[DFT-HSE06] InAg2F5 (Cmcm, orthorhombic), +0.5% isotropic strain within the (010) plane: calculated smallest direct gap = 3.095 eV
[DFT-HSE06] Ta2O5 (Pmmn, orthorhombic), -1% uniaxial strain parallel to [100]: calculated smallest direct gap = 4.168 eV [experimental value: unstrained Ta2O5 (Amm2): band gap = 4.0 eV (powder, diffuse reflectance)]
[DFT-HSE06] CaBSbO5 (P3_121, trigonal): calculated smallest direct gap = 3.184 eV
[HSEsol] NiPS3 (C2/m, monoclinic), +3% uniaxial strain parallel to [100]: calculated smallest direct gap = 2.802 eV, largest local magnetic moment (spin contribution) = 1.486 μ_B [experimental value: unstrained NiPS3 (monoclinic layered honeycomb, C2/m): ordered moment = 1.05 μB (for Ni, quoted from earlier experiment); unstrained NiPS3 (monoclinic, C2/m): band gap = 1.6 eV (approximate)]